Calculated properties

Mo2 S2 Se1 Te1 (P3m1), uniaxial strain ε = -1% along [0001] by PBE0@PBE -> theoretical band gap 1.5 eV
Dy2O2Te (I4/mmm) by MS2 -> net magnetic moment 2.0 μB per atom
Hf1 N1 Nb1 O3 (P2$_{1}$), -1% equibiaxial strain in (001) by PBEsol -> volume 11 Å³ per atom
cubic perovskite potassium metaniobate, -0.75% equibiaxial strain in (110) by PBEsol -> energy relative to the unstrained cell 1.583 meV/atom, mean in-plane stress, positive in tension -2.902 GPa
beryllium selenide (BeSe) (F$\bar{4}$3m), constrained to the BeS lattice by r2SCAN+D4 -> bulk modulus 151 GPa [experiment: unstrained BeSe (zinc blende (B3), F-43m): bulk modulus = 92.2 GPa (powder, 300 K)]
Ag1 Co3 (P$\bar{6}$m2) by PBEsol -> formation energy 0.3 eV per atom
ordered Hg$_{0.8}$Zn$_{0.2}$S (R3m), -0.8% equibiaxial strain in (10$\bar{1}$0) by PBE0+D3(BJ)-ATM -> theoretical smallest direct gap 1.255 eV
1T-niobium(IV) telluride (P$\bar{3}$m1) by optB88-vdW -> density of states within about 0.2 eV of the Fermi level 0.703 states/eV per atom, mean Fermi velocity 4.112 10⁵ m/s
Mg2Zn2Si4P3N5 (P1), -2% uniaxial strain along [100] by HSE06 -> theoretical band gap 2.4 eV
Na2MnSnTe4 (Cm), +3.6% shear strain between [010] and [100] by PBE -> mean distance to the nearest neighbour 2.931 Å, shortest distance from Te to its first shell of neighbours 2.789 Å, longest distance from Te to its first shell of neighbours 3.496 Å
Au1 Li1 O1 (Fddd) by MACE-MPA-0 (machine-learned potential) (remark: without LO-TO splitting) -> highest zone-center phonon frequency 480 cm⁻¹
Li1 Sc1 (P4mm) by PBE -> density of states within about 0.2 eV of the Fermi level 1.179 states/eV per atom
B1 In1 N2 (R3m) by PBEsol (remark: doubtful: the cell is unstable against strain in DFT) -> elastic constant C11 -83.84 GPa, elastic constant C12 445.2 GPa, elastic constant C13 113.5 GPa, elastic constant C33 544.1 GPa, elastic constant C44 56.74 GPa
Hg1 P1 S2 Se1, 2D form, constrained to the HgSbSeS$_{2}$ lattice by HSE06@PBE -> electron affinity 4.1 eV
dibismuth tritelluride (Bi$_{2}$Te$_{3}$) (R$\bar{3}$m), +2% equibiaxial strain in (0001) by LDA (remark: doubtful: the gap is so narrow that the bands may be crossed or inverted) -> theoretical smallest direct gap 0.088 eV [experiment: unstrained Bi2Te3 (R-3m): smallest direct gap = 0.18 eV]
ordered Sn$_{0.5}$Ge$_{0.5}$O (Pmn2$_{1}$) by HSE06 -> theoretical band gap 2.1 eV
Ge3 Ni1 Zr3 (C2/m) by PBE -> theoretical gap between filled and empty bands at the mesh's k-points, which can be wider than the band gap (0 if under 0.1 eV) 0.00 eV
anatase titanium(IV) oxide (I4$_{1}$/amd), -3% equibiaxial strain in (100) by PBE -> volume 11 Å³ per atom [experiment: unstrained TiO2 (I41/amd): volume = 11.36 Å³/atom (diffraction)]
GaAl5P5As (Cm) by PBE -> formation energy -0.6 eV per atom
WMoS2Te2 (P-6m2), -1% uniaxial strain along [0001] by PET-OMAD-S+D3(BJ) (machine-learned potential) -> volume 19 Å³ per atom
As3 Mn4 Na4 P1 (P4mm) by PBEsol -> volume 19 Å³ per atom
As2 Cl2 Cr1 V1 (P$\bar{6}$m2), uniaxial [11$\bar{2}$0] strain of +1%, laterally clamped by rev-vdW-DF2 -> mean distance to the nearest neighbour 2.426 Å, shortest distance from Cl to its first shell of neighbours 2.307 Å, longest distance from Cl to its first shell of neighbours 2.394 Å
strontium lanthanum gallate (SrLaGaO$_{4}$) (I4mm), -0.5% equibiaxial strain in (100) by PBEsol -> lowest optical phonon at the zone centre (negative if imaginary) 93.15 cm⁻¹, mean electronic relative permittivity 4.488 [experiment: unstrained SrLaGaO4 (tetragonal, I4/mmm): electronic permittivity = 4.54 (along a, infrared reflectance)]
Hg1 Se2 Te4 Zn5 (P3m1) by PBEsol -> formation energy -0.4 eV per atom
ordered Zr$_{0.5}$Hf$_{0.5}$C (P4/mmm) by PBEsol -> density of states within about 0.2 eV of the Fermi level 0.145 states/eV per atom
Cu3 Ni3 Sn2 (R$\bar{3}$m) by PBE -> volume 14 Å³ per atom
C3 Ge2 Si5 (I$\bar{4}$m2), at 3 gigapascals by r2SCAN -> density of states within about 0.2 eV of the Fermi level 0.151 states/eV per atom
CsCl-type AuZn by r2SCAN (remark: without LO-TO splitting) -> highest zone-center phonon frequency 137 cm⁻¹
Fe3RhN (Pm-3m), +1.6% biaxial strain in the (111) plane by PBE -> density of states within about 0.2 eV of the Fermi level 1.144 states/eV per atom, spin polarisation near the Fermi level -10.40 %, largest spin moment on one atom 2.240 μB
diantimony triselenide (Sb$_{2}$Se$_{3}$) (Pnma) by PET-OMat-S+D3(BJ) (machine-learned potential) -> volume 26 Å³ per atom [experiment: volume = 26.92 Å³/atom (diffraction)]
half-Heusler CdCuSb, constrained to the MgCuSb lattice by PBEsol -> density of states within about 0.2 eV of the Fermi level 0.307 states/eV per atom, mean Fermi velocity 8.701 10⁵ m/s
As2 Li5 N1 Zr1 (P4/mmm) by PBEsol (remark: without LO-TO splitting) -> highest zone-center phonon frequency 602 cm⁻¹